Task: estimate the MACE-MPA-0 (machine-learned potential) result for double perovskite WNiSr2O6 in I4/m.
Answer: volume 12.8 Å3/atom
Experimentally, it has a volume of 12.22 Å³/atom (diffraction).

Q: What does PET-OMat-S+D3(BJ) (machine-learned potential) give for CrCaLiF6 in P-31c?
A: The volume is 12.5 Å3/atom.

Task: estimate the DFT (PBE) result for Al2YScN4 in P-42m.
Answer: volume 13.4 Å3/atom

Task: estimate the PET-OMat-S (machine-learned potential) result for Al7InN8 in Pm.
Answer: volume 11.2 Å3/atom

Q: What does DFT (PBEsol) give for TiZr2HfO8 in Pmm2 (under 6 GPa pressure)?
A: The volume is 10.1 Å3/atom.

Task: estimate the PET-OMat-S (machine-learned potential) result for VLi2Te2 in P-4m2.
Answer: volume 26.7 Å3/atom

Q: What does DFT (PBE) give for MoCr7N8 in Cm (remark: doubtful)?
A: The volume is 8.4 Å3/atom.

Q: What does PET-OMat-S (machine-learned potential) give for beta-tridymite SiO2 in P63/mmc?
A: The volume is 17.3 Å3/atom.
As measured, it has a volume of 15.23 Å³/atom (diffraction).